First-principles data

MgZnSSe (space group P3m1), -1.5% biaxial strain in (0001), no Poisson relaxation
functional: PBE0@PBE
computed smallest direct gap: 3.547 eV

Al-Ta-Ru compound Al2TaRu3 (space group P4/mmm)
functional: vdW-DF-cx
volume: 14.1 Å³/atom

Si2GeSn (space group P-4m2), -0.5% (001) biaxial strain
functional: GFN1-xTB (tight binding)
volume: 24.8 Å³/atom

defect chalcopyrite HgGa2Te4 (space group I-4)
functional: PBEsol
bulk modulus: 31 GPa

body-centered cubic Rb, +1.6% biaxial strain in (001), no Poisson relaxation
functional: r2SCAN
resistivity from phonons at 300 K (in the basal plane): 5.933 μΩ cm
resistivity from phonons at 300 K (along c): 5.952 μΩ cm
electron-phonon coupling constant λ: 0.110
electrons' mean free path at 300 K: 45.82 nm
observed: unstrained Rb (bcc, Im-3m): resistivity = 12.5 μΩ cm (293.15 K), resistivity = 13.1 μΩ cm (298 K)

Ti-Co-Cu compound TiCoCu2 (space group P4mm)
functional: EAM (force field)
remark: doubtful: it relaxed to a cell whose proportions differ from the given one's by over 8%; without LO-TO splitting
top optical phonon: 262 cm-1

D03 Ta3W
functional: PBEsol
density: 17.67 g/cm³
mean distance to the nearest neighbour: 2.809 Å
lattice constant a: 6.488 Å
mean distance from W to its 8 nearest neighbours: 2.809 Å
mean distance from Ta to its 8 nearest neighbours: 2.809 Å

defect chalcopyrite HgAl2S4
functional: PBEsol
density: 4.104 g/cm³
mean distance to the nearest neighbour: 2.304 Å
lattice constant a: 5.508 Å
lattice constant c: 10.21 Å
mean distance from the Hg site to its 4 nearest neighbours: 2.543 Å
observed: density = 4.11 g/cm³ (tetragonal, chalcopyrite type, X-ray density), a = 5.48, c = 10.2 Å

BN (space group P63/mmc)
functional: GW (G₀W₀@PBE)
computed band gap: 2.01 eV
observed: BN (h-BN, P63/mmc): band gap = 6.1 eV

SiGe (space group Pmma), -0.5% (001) biaxial strain
functional: PBEsol
bulk modulus: 83 GPa

chalcopyrite LiGaTe2, at 0.5 GPa
functional: PBEsol
bulk modulus: 32 GPa

zinc-blende AlP, ε_[001] = +0.8%, uniaxial
functional: PET-OMat-S (machine-learned potential)
volume: 21.0 Å³/atom

GeSi3 (space group P3m1), +1.6% (0001) biaxial strain
functional: PBEsol
remark: without LO-TO splitting
top optical phonon: 473 cm-1
observed: Si0.75Ge0.25 (diamond-type random alloy, Fd-3m): highest zone-centre phonon = 502 cm⁻¹ (film, 300 K, Raman scattering)

B1 BaSe, +1% (001) biaxial strain
functional: WC
computed band gap: 1.84 eV
observed: unstrained BaSe (Fm-3m): band gap = 3.7 eV

Heusler ScNi2In
functional: PBEsol
remark: without LO-TO splitting
top optical phonon: 247 cm-1

zinc-blende AlSb, at 8 GPa
functional: PBEsol
Poisson's ratio (Hill average): 0.353
longitudinal speed of sound in a polycrystal: 5.105 km/s
transverse speed of sound in a polycrystal: 2.433 km/s
elastic Debye temperature: 275.1 K
observed: AlSb (F-43m) at ambient pressure: Poisson's ratio = 0.268 (isotropic average of measured elastic constants), longitudinal speed of sound = 4.85 km/s (298 K), transverse speed of sound = 2.84 km/s; AlSb (sphalerite, F-43m) at ambient pressure: Debye temperature = 295 K (300 K)